Simulation summary

compound  symmetry  system  theory  remark  result  experiment
tetragonal SnHgN₂  I4̄2d  -  vdW-DF-C09  -  mean atomic volume 16.2 Å3/atom  -
trigonal Pb₂Au₂LaCa  P3̄m1  -  DFT-LDA  -  computed bandgap 0.00 eV  -
orthorhombic Al₂Rh₃Ir₃  Pmmm  -  r²SCAN  -  N(E) within ~0.2 eV of E_F 0.890 states/eV per atom  -
rhombohedral In₂LaTlCl₆  R3  -  MACE-MPA-0 (machine-learned potential)  -  enthalpy of formation -1.62 eV/atom  -
LaAgAuGa2  P4/nmm  on the lattice of LaRhAuGa2  WC  -  N(E) within ~0.2 eV of E_F 0.603 states/eV per atom  -
tetragonal Sr₂TeSe  P4/mmm  -  HSE  -  computed lowest direct bandgap 1.532 eV  -
Mg2AlSbN4  Pmn21  -1.5% uniaxial strain along [001]  r²SCAN  -  electron effective mass 0.25 mₑ  -
monoclinic TaLaBa₂O₆  C2/m  +0.5% uniaxial strain along [100]  mBJ  -  computed bandgap 4.86 eV  -
monoclinic AuPd₈Ge₂  C2/m  -1.5% biaxial strain in the (001) plane  MACE-MPA-0 (machine-learned potential)  -  strain energy per atom 3.606 meV per atom; average of the two in-plane principal stresses (tension taken as positive) -2.426 GPa  -
monoclinic WHfZr₄N₆  C2/m  -  GGA-PBEsol  -  N(E) within ~0.4 eV of E_F 0.327 states/eV per atom; Voigt–Reuss–Hill shear modulus 73.90 GPa; modulus of elasticity (Hill average) 193.7 GPa; ν_VRH 0.310; longitudinal wave velocity of the polycrystalline aggregate 5.598 km s⁻¹; v_t (polycrystal) 2.935 km s⁻¹  -
rhombohedral Ga₂Hf₅C₃  R3̄m  +1.6% biaxial strain in the (10-10) plane  TM  -  N(E) within ~0.2 eV of E_F 0.260 states/eV per atom  -
tetragonal VMo₂Si₂  P4/mbm  +1.2% biaxial strain in the (001) plane  GGA-PBEsol  -  N(E) within ~0.2 eV of E_F 0.851 states/eV per atom; strain energy per atom 3.753 meV per atom; average of the two in-plane principal stresses (tension taken as positive) 3.720 GPa  -
monoclinic Sn₃GeTe₄  P2/c  +3% uniaxial strain along [001]  r²SCAN  -  589 nm reflectivity 70.89 %; 589 nm refractive index 3.447; optical constant k at λ = 589 nm 5.252; 193 nm refractive index 1.335; optical constant k at λ = 193 nm 1.706  -
orthorhombic Ba₅P₄  Cmce  -  r²SCAN  -  lattice parameter a 16.62 Å; b 8.390 Å; unit cell dimension c 8.476 Å; density 4.556 g/cm^3; mean distance to the closest neighbouring atom 3.018 Å  a = 16.521, b = 8.342, c = 8.422 Å (on the paper's own axes)
orthorhombic AlNiIrMn  Pmmm  -  PET-OMat-S (machine-learned potential)  doubtful: it relaxed to a cell whose proportions differ from the given one's by over 8%  lowest zone-centre optic mode frequency (negative when imaginary) 94.95 cm^-1  -
Zr4AsP3  Pm-3m  on the lattice of Am4AsP3  HSE12s  -  computed bandgap 0.00 eV  -